DFT results

When La2PdRh2 (space group No. 127) is calculated with SevenNet-l3i5 (machine-learned potential), the V/N is 22.2 Å³ per atom. We ran SevenNet-l3i5 (machine-learned potential) on NbO6SnTa (space group No. 8) and found that its V/N is 15.0 Å³ per atom. When Ag3KSe4Zr (space group No. 215) is calculated with hybrid DFT (HSE06), the V/N is 30.9 Å³ per atom. When Ag6BaInSr (space group No. 156) is calculated with DFT (r2SCAN), the V/N is 24.1 Å³ per atom. When Y2BiCu3O6 (space group C2/m) is calculated with hybrid DFT (HSE06), the V/N is 15.9 Å³ per atom. We ran PET-OMat-S (machine-learned potential) on TaNbAs4 (space group P2/m) and found that its V/N is 18.5 Å³ per atom. We ran DFT (PBEsol) on YbBr2 (ytterbium dibromide) (space group No. 58) and found that its V/N is 30.7 Å³ per atom. Experimentally, YbBr2 (Pnnm) has a volume of 33.46 Å³/atom (diffraction). We ran ωB97X on CsLiTeCl6 (space group P312) and found that its V/N is 32.9 Å³ per atom. When face-centered cubic iridium is calculated with DFT (r2SCAN), the V/N is 14.2 Å³ per atom. As measured, it has a volume of 14.15 Å³/atom (diffraction). When HfN5Ti2V2 (space group No. 139) is calculated with DFT (r2SCAN), the V/N is 9.7 Å³ per atom. When AgGaS2 (silver gallium disulfide) (space group No. 31) is calculated with DFT (PBEsol), the V/N is 21.5 Å³ per atom. As measured, AgGaS2 (I-42d) has a volume of 21.15 Å³/atom (diffraction). When η-Mn3N2 (space group I4/mmm) is calculated with DFT (PBEsol) (remark: not the ground state), the V/N is 9.2 Å³ per atom.